- Al2 Co1 V1 (space group P4/mmm): r2SCAN meta-GGA resistivity times mean free path along worst axis 18.2 ×10⁻¹⁶ Ω m²
- Ac2 Li1 Mn1 O6 (space group Fm3̄m): r2SCAN+U site moments (Mn) 2.56 μB, site moments (O) -0.15 μB
- BaCuTe2 (space group P4/nmm): r2SCAN+rVV10 elastic constant (C11) 61.8 GPa, elastic constant (C12) 47.8 GPa, elastic constant (C13) 20.5 GPa, elastic constant (C33) 70.9 GPa, elastic constant (C44) 14.2 GPa, elastic constant (C66) 24.5 GPa
- Co1 Sb1 Te1 (space group P2₁3): r2SCAN meta-GGA r2SCAN gap without the coupling 0.48 eV
- C₇H₇ClN₂ (space group P1̄): r2SCAN+rVV10 volume 10 Å³ per atom [measured: volume = 10.85 Å³/atom (298 K, diffraction)]
- Co3 Nb1 Ti2 (space group Imma): r2SCAN meta-GGA site moments (Nb) 0.27 μB
- Tutton salt Rb₂Mg(SO₄)₂·6H₂O: r2SCAN meta-GGA field gradient Vzz (Rb) 1.38 ×10²¹ V/m², field gradient's asymmetry (Rb) 0.95, quadrupole coupling size (Rb) 4.46 MHz, highest NQR line (Rb) 2.54 MHz, field gradient Vzz (Mg) -0.97 ×10²¹ V/m², field gradient's asymmetry (Mg) 0.49
- Np1 O6 S1 (space group P2₁/c): r2SCAN+U sizes of spin moments (with spin-orbit coupling, Np) 0.70 μB, net spin moment (with spin-orbit coupling) 0.91 μB per formula unit
- thallium hafnium chloride (space group Fm3̄m): HSE06 hybrid DFT calculated band gap 5.0 eV
- TiCr5 (space group Cmmm): r2SCAN meta-GGA states at the Fermi level 0.51 per eV per atom
- C₁₈H₂₄N₂O₄Pd (space group P1̄): r2SCAN+rVV10 electron density of states mass 13 m_e, effective density of conduction states at 300 K 1.2e+21 per cm³, distance to the next conduction band 0.00 eV, hole density of states mass 19 m_e, effective density of valence states at 300 K 2.1e+21 per cm³, distance to the next valence band 0.68 eV
- Cs1 Li1 O5 Si2 (space group P2₁): r2SCAN shifted to the HSE06 gap refractive index at long wavelengths 1.60, electronic permittivity 2.55, refractive index at 589 nm 1.61, birefringence at long wavelengths 0.009, birefringence at 589 nm 0.009, Abbe number 74